First-principles data

Crystal, Symmetry, System, Method, Mean atomic volume [A^3/atom], expt.
tetragonal Pd7MnPr2P3, I-4m2, -, DFT (PBE), 17.6, -
YScIn2N4, Cm, -, DFT (PBE), 13.1, -
BaSrTi2O6, Fm-3m, -, PET-MAD-S 1.6 (machine-learned potential), 12.4, -
GeSi4, R-3m, -, DFT (PBE), 21.0, -
monoclinic NbHf3S8, P2/m, uniaxial [010] strain of -1.5%, PBE+D3(BJ), 20.4, -
hexagonal YbC6, P6_3/mmc, -1.5% isotropic strain within the (0001) plane, PBE+D4, 9.8, -
Ge, I4/mmm, -, GFN1-xTB (tight binding), 25.5, "Ge (Fd-3m): volume = 22.64 Å³/atom (298 K, diffraction)"
pyrite cobalt disulphide, -, -, DFT (PBEsol), 13.1, "volume = 14.16 Å³/atom (295 K, diffraction)"
trigonal NbZr2N3, P-3m1, +1.2% isotropic strain within the (11-20) plane, DFT (PBE), 11.8, -
TiWO5, I4mm, at 6 GPa, PET-MAD-S 1.6+D3(BJ) (machine-learned potential), 16.4, -
hexagonal Co5Fe6Dy3B4, P6/mmm, -, DFT (PBE), 12.2, -
orthorhombic lithium orthophosphate, Pnma, -, DFT (PBEsol), 9.8, volume = 9.93 Å³/atom (diffraction)
hexagonal WTaO4, P-6m2, +1.5% isotropic strain within the (0001) plane, rVV10, 12.4, -
hexagonal Sn4CrMo, P6_222, -, DFT (PBE), 20.6, -
bcc elemental chromium, -, -, DFT-LDA, 10.8, volume = 11.99 Å³/atom (diffraction)
trigonal CoIrRu2, P3m1, -1% isotropic strain within the (0001) plane, MACE-MPA-0 (machine-learned potential), 13.2, -
orthorhombic magnesium germanium nitride, Pna2_1, -, PET-OMat-S+D3(BJ) (machine-learned potential), 11.8, -
orthorhombic silicon(IV) oxide, Pna2_1, -, SevenNet-0 (machine-learned potential), 15.6, SiO2 (P3221): volume = 12.56 Å³/atom (diffraction)
tetragonal IrCaBaO4, I4mm, -, MACE-MPA-0 (machine-learned potential), 14.5, -
orthorhombic Mo2WSi6, C222, uniaxial [010] strain of -3%, DFT (PBEsol), 13.0, -
HfZr2TiN4, Pmm2, +1% biaxial strain in the (001) plane, DFT (PBEsol), 11.3, -
α-cobaltous sulfate, -, at 4.5 GPa, PET-OMat-S (machine-learned potential), 10.9, CoSO4 (Pnma) at ambient pressure: volume = 11.45 Å³/atom (diffraction)
trigonal Zn2SeTe, P3m1, at 8 GPa, MACE-MPA-0 (machine-learned potential), 23.6, -
trigonal Sn2SSe3, P-3m1, "P-3m1 chemical order, 12% hetero-pairs", PBE+D3(BJ), 24.7, -
PdCuNiSn, F-43m, at 5 GPa, vdW-DF, 15.3, -
cubic ZnMnBe4, F-43m, -, DFT (PBEsol), 9.2, -
rock-salt PbSe, Fm-3m, +2% biaxial strain in the (111) plane, PET-OMAD-S (machine-learned potential), 28.8, "unstrained PbSe (Fm-3m): volume = 28.67 Å³/atom (298 K, diffraction)"
tetragonal Al5Rh4Pt, P4/m, -, DFT (PBEsol), 13.4, -
Cs2AgInCl6 double perovskite, Fm-3m, -, DFT (PBE), 30.2, "volume = 28.68 Å³/atom (213 K, diffraction)"
hexagonal SiGe, P-6m2, uniaxial [11-20] strain of -1.6%, DFT (PBE), 21.8, -
orthorhombic CoNa2GeO4, Pmn2_1, "spin-polarized, FM", DFT (PBEsol), 13.3, CoNa2GeO4 (Pc): volume = 13.38 Å³/atom (diffraction)
defect chalcopyrite zinc indium telluride, -, at 1.5 GPa, DFT (PBEsol), 31.3, -